Simulation summary

We ran OFR2 on substitutional Br on the B site in AlB2-type TiB₂ in P6/mmm, hexagonal (sublattice concentration 1/16) and found that its density of states within about 0.4 eV of the Fermi level is 0.376 states/eV per atom.
We ran r2SCAN meta-GGA on MgIr4Zn2Ga in P4/mmm and found that its lattice constant a is 4.272 Å and its lattice constant c is 6.064 Å.
We ran DFT-LDA on Ca2Al3Ga5 in C222 and found that its density of states within about 0.4 eV of the Fermi level is 0.300 states/eV per atom.
When neutral Ti on the In site in tetragonal Mg-Ti-Pd-In compound MgTiPdIn in P4mm, tetragonal (supercell size: 32 atoms, reference: pure elements) is calculated with r2SCAN meta-GGA, the defect formation energy is 0.26 eV.
When substitutional Ga on the vanadium site in C15 TaV₂ in Fd-3m, cubic (sublattice concentration 1/16) is calculated with HSE06 hybrid DFT (remark: doubtful: it includes the strain energy of another functional's geometry), the substitution energy is -1.15 eV.
We ran SCAN+rVV10 on the (010) surface plane of triclinic cesium lithium cadmium oxide (CsLiCdO₂) in P-1, triclinic (5.6 Å thick) and found that its electron affinity is 2.03 eV.
When YbAl2Ge2 in P-3m1 is calculated with r2SCAN meta-GGA, the volume is 20.8 Å³ per atom. In the lab, it shows a volume of 21.34 Å³/atom (293 K, diffraction).
When a (100) film of Y2RhSi2 (about 13 Å thick (on the ordered crystal's own axes), with Sc for the outermost Y) is calculated with DFT (PBEsol), the density of states within about 0.2 eV of the Fermi level is 0.684 states/eV per atom.
When a two-dimensional (2D) nanosheet of trigonal lithium palladium bromide (Li₂PdBr₆) in P-31m, trigonal (N = 3 layers) is calculated with r²SCAN+D3(BJ), the ionization potential is 7.35 eV.
When substitutional Mo on the Sn site (3-fold site) in monoclinic tin oxide (Sn₃O₄) in P2₁/c, monoclinic (sublattice concentration 1/12) is calculated with r²SCAN+rVV10, the net spin moment of the cell is 2 μB.
When substitutional Co on the Cu site in trigonal Rh-Cu compound Rh₂Cu in P-3m1, trigonal (sublattice concentration 1/9) is calculated with r²SCAN+rVV10, the substitution energy is 0.28 eV.
When the (11-20) surface plane of trigonal HfTa₃C₂As₂ in P3m1, trigonal (6.6 Å thick) is calculated with DFT (PBEsol), the work function is 4.16 eV.
We ran r2SCAN meta-GGA on the (11-20) surface plane of rhombohedral Eu₂PI in R-3m, rhombohedral (6.4 Å thick) and found that its work function is 2.64 eV.
When a neutral Sc vacancy defect in hexagonal scandium cobalt silicide (Sc₂Co₃Si) in P6₃/mmc, hexagonal (36 atoms/cell) is calculated with r2SCAN meta-GGA, the density of states within about 0.4 eV of the Fermi level is 1.014 states/eV per atom.
We ran r2SCAN meta-GGA on substitutional Cl on the I site in trigonal SrFeO₆I in P312, trigonal (sublattice concentration 1/6) (remark: not the ground state) and found that its lattice constant a is 5.159 Å, its lattice constant c is 5.334 Å, its mean distance from the doped site to its 6 nearest neighbours is 1.681 Å and its change in volume per atom is -1.946 %.
We ran r2SCAN meta-GGA on the (110) surface plane of orthorhombic NaLi₂AsO₄ in Pmn2₁, orthorhombic (8.4 Å thick) and found that its surface energy is 0.52 J/m².
We ran rVV10 on a sheet of Mg2Al2Se3Te2 in P-3m1 (1 layer) and found that its mean electron mass is 0.28 electron masses.
When the (001) surface plane of orthorhombic SnGeO₄ in Pmmm, orthorhombic (9.8 Å thick) is calculated with r2SCAN meta-GGA, the ionization potential is 6.99 eV.
When a neutral Bi interstitial in orthorhombic Y-Rh-Bi compound YRh₂Bi₂ in Pmmn, orthorhombic (supercell size: 30 atoms, reference: pure elements) is calculated with r2SCAN meta-GGA, the defect formation energy is 2.17 eV.
When a neutral interstitial H atom in tetragonal nickel indium nitride (Ni₆In₂N) in P4/mmm, tetragonal (supercell size: 36 atoms, reference: pure elements) is calculated with MS-PBEl (remark: doubtful: it includes the strain energy of another functional's geometry), the defect formation energy is -0.33 eV.
When the (110) surface of Hf2VC3 in I4/mmm (9.0 Å film) is calculated with r2SCAN meta-GGA, the surface energy is 1.39 J/m².
We ran r2SCAN meta-GGA on rhombohedral NaBaSr₃Ta₃O₁₂ in R-3m, rhombohedral and found that its volume is 13.6 Å³ per atom.
We ran r2SCAN meta-GGA on monoclinic Ag₂HgGeSeTe₃ in Cm, monoclinic (remark: doubtful: the gap is so narrow that the bands may be crossed or inverted) and found that its theoretical smallest direct gap is 0.091 eV.
When substitutional Al on the Ir site in monoclinic Cs₂IrF₂Br₄ in C2/m, monoclinic (sublattice concentration 1/4) is calculated with HISS (remark: doubtful), the theoretical widest gap near the Fermi level is 1.619 eV.